Simulation summary

Formula, Space group, System, Method, Remark, Result, lab value
TiSnSSe3, "P3m1, trigonal", on the lattice of SnGeSSe3, r2SCAN+D3(BJ), -, ⟨d_NN⟩ 2.593 Å; mean Ti-site bond distance (CN = 6) 2.579 Å, -
Al2AsN, "P4/mmm, tetragonal", -1.5% uniaxial strain along [100], r2SCAN, -, lowest optical phonon frequency at Γ (imaginary shown as negative) -342.6 cm⁻¹, -
Ti2WNbSe8, "P3m1, trigonal", at 6 GPa, revPBE, -, "near-Fermi-level density of states (DOS, window half-width ≈ 0.4 eV) 0.414 states/eV per atom", -
MnFePt6, P4/mmm, -, PBEsol, doubtful: it includes the strain energy of another functional's geometry, E_f -0.22 eV/atom, -
indium metal, "Fm-3m, cubic", -, MACE-MPA-0 (machine-learned potential), -, average volume per atom 27.2 Å^3/atom, In (I4/mmm): volume 25.49 Å³/atom (diffraction)
BaBiO2I, Cmcm, -, SevenNet-0 (machine-learned potential), without LO-TO splitting, highest phonon wavenumber at q = 0 (without LO–TO splitting) 537 cm⁻¹, -
In3Ag12Au, "Pmmm, orthorhombic", -, WC, doubtful: it includes the strain energy of another functional's geometry, E_f -0.05 eV/atom, -
Nb2TaSb3, "Cm, monoclinic", -, PBE, -, mass per unit volume 9.449 g cm⁻³; ⟨d_NN⟩ 2.804 Å; lattice constant a 12.82 Å; cell length b 3.724 Å; unit cell dimension c 11.27 Å; angle between the a and c axes of the conventional cell 107.1 °, -